Sc2Sb2Se3Te3 (space group Cm)
functional: PBE+D3(BJ)
orientationally averaged effective hole mass (harmonic average): 0.683 m0

GeBiSbTe4 (space group C2/m)
functional: r2SCAN meta-GGA
remark: doubtful: it includes the strain energy of another functional's geometry
E_form: 0.03 eV per atom

Nb3Ta4C7 (space group R3m)
functional: PET-OMat-S (machine-learned potential)
lowest zone-centre optic mode frequency (negative when imaginary): 63.77 1/cm

Ag6TeSe5 (space group P3m1)
functional: r2SCAN meta-GGA
N(E) within ~0.4 eV of EF: 0.332 states/eV per atom

MnRbH3 (space group Pm-3m)
functional: DFT (PBEsol)
polycrystalline shear modulus in the Voigt-Reuss-Hill approximation: 33.42 GPa
polycrystalline Young's modulus (Hill): 80.34 GPa
maximum local spin moment: 4.087 μB
Poisson's ratio (Voigt–Reuss–Hill average): 0.202
longitudinal wave speed cL in a polycrystal: 4.873 km/s
transverse wave speed cT in a polycrystalline solid: 2.978 km/s

elemental selenium (space group P3_121)
functional: PBE+D3(BJ)
bulk elastic modulus: 28 GPa
lab value: bulk modulus 7.9 GPa (hexagonal, piston displacement)

SnHfMg4Si2N8 (space group P1)
functional: PET-OMAD-S (machine-learned potential)
bulk elastic modulus: 142 GPa

Mo2TaNbO8 (space group Cmm2), -4.5% biaxial strain in the (001) plane
functional: DFT-LDA
N(E) within ~0.4 eV of EF: 0.401 states/eV per atom
average in-plane stress (tensile positive): -15.15 GPa

Ca3CTe (space group Pm-3m), ε = -2.25% along [001], all other strain components zero
functional: TPSS
E(ε) − E(0): 4.305 meV per atom
σ_uniaxial (tensile > 0): -2.418 GPa

GeSi2O6 (space group C222), +3% axial strain in the [010] direction
functional: DFT (PBEsol)
E(ε) − E(0): 3.447 meV per atom
σ_uniaxial (tensile > 0): 2.656 GPa

InAg2Mg (space group Fm-3m)
functional: DFT (PBE)
cell volume per atom: 19.4 Å³ per atom

open-framework elemental silicon (Si24)
functional: DFT-LDA
cell volume per atom: 21.2 Å³ per atom
lab value: Si (Fd-3m): volume 20.02 Å³/atom (diffraction)

Ni2Co3Si10 (space group C2/m), -1% axial strain in the [001] direction
functional: r2SCAN meta-GGA
N(E) within ~0.4 eV of EF: 0.194 states/eV per atom
E(ε) − E(0): 1.272 meV per atom
σ_uniaxial (tensile > 0): -3.176 GPa

Ag2SeBr6 (space group Fm-3m)
functional: PET-OMAD-S (machine-learned potential)
E_form: -0.07 eV per atom

Co2RhW (space group P4/mmm), using the TaRhCo2 cell parameters
functional: DFT (PBE)
mean nearest-neighbour distance: 2.631 Å
⟨dNN⟩ (W site, 12-fold coordination): 2.638 Å

Al2NP (space group P-4m2)
functional: DFT (PBE)
CBM effective mass: 0.34 m0

HfSnO4 (space group Cmmm), using the SnGeO4 cell parameters
functional: DFT (PBE)
static k value: 15.8

TiNbAl2 (space group Fm-3m)
functional: MACE-MPA-0 (machine-learned potential)
elastic stiffness c11: 10.83 GPa
elastic stiffness c12: 159.3 GPa
elastic stiffness c44: 46.94 GPa

gray antimony (Sb), ε_biax = -1% in the (0001) plane
functional: r2SCAN+D4
remark: doubtful: the k-mesh, or the interpolation on it, may be too coarse
N(E) within ~0.2 eV of EF: 0.087 states/eV per atom

WMoO6 (space group P4mm)
functional: r2SCAN meta-GGA
remark: doubtful
orientationally averaged effective hole mass (harmonic average): 1.599 m0

CoIrGeSi (space group P2_1), ε = +2% along [001], all other strain components zero
functional: r2SCAN meta-GGA
computed VBM–CBM gap: 0.00 eV

Hf5N5O2 (space group C2/m), -0.5% axial strain in the [010] direction
functional: r2SCAN meta-GGA
N(E) within ~0.4 eV of EF: 0.100 states/eV per atom
E(ε) − E(0): 0.513 meV per atom
σ_uniaxial (tensile > 0): -2.674 GPa

ferrous telluride, isolated sheet
functional: DFT (PBE)
remark: doubtful
N(E) within ~0.2 eV of EF: 0.487 states/eV per atom
spin polarization P close to the Fermi level: 8.40 %

MnCoFe6 (space group Pmm2)
functional: DFT (PBEsol)
cell volume per atom: 10.0 Å³ per atom